DFT results

Calculations on a (0001)-oriented surface of InCu₃O₂ (indium copper oxide) (space group R3̄m) (13.0 Å thick film) with PBEsol yield an electron affinity of 4.0 eV.
With PBEsol, we obtain for Si substituting for N in AlN (space group F-43m) (1 in 16) a net μ_spin per cell of 0.999 μB and a largest atomic spin magnetic moment of 0.199 μB.
With PET-OMAD-S+D3(BJ) (machine-learned potential), we obtain for La₂GeI₂ (space group C2/m) a cell volume per atom of 34 Å³/atom. In experiments on La2GeI2 (P-3m1), the volume is 37.29 Å³/atom (diffraction).
Calculations on ordered LiZnSb₀.₂₅P₀.₇₅ (space group P4̄3m) with PBEsol yield a formation enthalpy of -0.5 eV per atom.
Calculations on the (001) surface of C11b NbSi2 (space group I4/mmm) (16.4 Å film) with r2SCAN (remark: doubtful: it includes the strain energy of another functional's geometry) yield an E_surf of 1.8 J/m^2.
Calculations on a 2D form of Nb₃SnSe₈ (niobium tin selenide) with PBEsol yield a mean NN distance of 2.601 Å, a vertical height h between the lowest and highest atoms of 3.150 Å, an a of 7.289 Å and a mean Se–neighbor distance (3 nearest neighbors) of 2.627 Å.
Calculations on ordered AlP₀.₅As₀.₂₅Sb₀.₂₅ (space group Cm) with HSE06 yield a theoretical smallest valence-to-conduction band gap at the same k-point of 1.606 eV.
With PBE+D3(BJ), we obtain for a sheet of 2H-TaS2 (space group P63/mmc) (3 layers) an energy of cleavage of 0.6 J/m^2.
With PBE, we obtain for a neutral V_Hf center in HfMoN₂ (hafnium molybdenum nitride) (space group P6̄m2) (32-atom host supercell, chemical potentials taken from the elemental phases) (remark: doubtful: it includes the strain energy of another functional's geometry) a formation energy E_f of 3.1 eV.
Calculations on SnO₂ (tin oxide) (space group P3₂21) with HSE06@PBE yield a theoretical band gap Eg of 3.0 eV. Measurements on SnO2 (rutile, P42/mnm) find a band gap of 3.8 eV (powder, UV-vis-NIR diffuse reflectance).
With PBEsol, we obtain for a (010)-oriented surface of CsO (cesium oxide) (space group Immm) (9.5 Å thick film) a theoretical band gap Eg of 1.2 eV.
With PBE, we obtain for a (110)-oriented surface of Nb (14.0 Å thick film) an E_surf of 2.1 J/m^2. Experiment gives Nb (Im-3m) a mean surface energy of 2.1 J/m² (high temperature, printed temperature unit doubtful).
Calculations on Pb₆S₅Se (space group P2/m) with MACE-MPA-0 (machine-learned potential) yield a G_Hill of 24.26 GPa and an E_VRH of 62.42 GPa.
With PBEsol, we obtain for 6R-CaSi2 (space group R-3m) a DOS within ~0.2 eV of EF of 0.176 states/eV per atom.
Calculations on a neutral Hf vacancy in Ti2HfCN2 (space group P3m1) (24-atom cell) with PBE yield an average displacement of first-nearest-neighbor atoms away from the defect site of 0.074 Å and a maximum atomic displacement in the host lattice of 0.111 Å.
Calculations on the (110) surface of RuCoAl2 (space group P4/mmm) (8.2 Å film) with PBE yield a DOS within ~0.2 eV of EF of 0.929 states/eV per atom.
With PBE, we obtain for a (001)-oriented surface of ordered SrHf₀.₅Zr₀.₅O₃ (space group P2₁/c) (11.7 Å thick film) a theoretical band gap Eg of 3.7 eV.
Calculations on a neutral Al_Pd center in δ-Pd₂Al₃ (30-site supercell) with PBEsol yield a DOS within ~0.4 eV of EF of 0.214 states/eV per atom.
With PBEsol, we obtain for In₅Sb₄Bi (space group R3m) a softest optical mode frequency at q = 0 (negative if unstable) of 20.06 cm-1.
With PBE, we obtain for the (10-10) surface of Sc5AlN6 (space group P31m) (5.4 Å film) (remark: doubtful: it includes the strain energy of another functional's geometry) an E_surf of 1.4 J/m^2.
With LDA, we obtain for the (110) surface of YCu (space group Pm-3m) (12.1 Å film) (remark: doubtful: it includes the strain energy of another functional's geometry) an E_surf of 1.3 J/m^2.
With PBEsol, we obtain for PtCoAl intermetallic (space group I4mm) a cell volume per atom of 13 Å³/atom.
Calculations on a neutral Ti interstitial in BaTi2As2O (space group P4/mmm) (24-atom cell) with PBE yield a DOS within ~0.4 eV of EF of 0.685 states/eV per atom.
Calculations on TiVSi₂ (titanium vanadium silicide) (space group Cmmm) with PET-OMat-S (machine-learned potential) yield a softest optical mode frequency at q = 0 (negative if unstable) of 24.34 cm-1.
Calculations on SnGeSe3S (space group Pm) with LDA yield an excess enthalpy over a mechanical mixture of P2/m SnGeSe₄ and P2/m SnGeS₄ of 12.20 meV per atom.
With PBEsol, we obtain for Mn substituting for Zn in ZnPtF6 (space group R-3) (1 in 4) (remark: doubtful) a net μ_spin per cell of 5 μB and a largest atomic spin magnetic moment of 3.798 μB.
With HSE06, we obtain for a (010)-oriented surface of In₃P₂Sb (space group Imm2) (19.3 Å thick film) an electron affinity of 3.9 eV.
With PBEsol, we obtain for ordered Sn₀.₅Si₀.₅O₂ (space group Cmmm) a formation enthalpy of -2.1 eV per atom.
With r2SCAN, we obtain for AuIn₂AgSn intermetallic (space group Amm2) (remark: doubtful) a DOS within ~0.4 eV of EF of 0.359 states/eV per atom.
With PBE, we obtain for a N_O center (site 4 of 5) in TiSiO₄ (space group C2) (on 1 of 24 sublattice sites) a theoretical largest energy gap near the Fermi level of 1.856 eV and a theoretical E_gap (HOMO-LUMO) of 0.586 eV.
Calculations on LaY₃Ta₂Nb₂O₁₆ (space group C2) with MACE-MPA-0 (machine-learned potential) yield a transverse elastic wave velocity in the polycrystal of 3.011 km/s and a Debye temperature ΘD from the average sound velocity of 425.4 K.
With r2SCAN, we obtain for CuInSn₂O₆ (copper indium tin oxide) (space group R3) a cell volume per atom of 12 Å³/atom.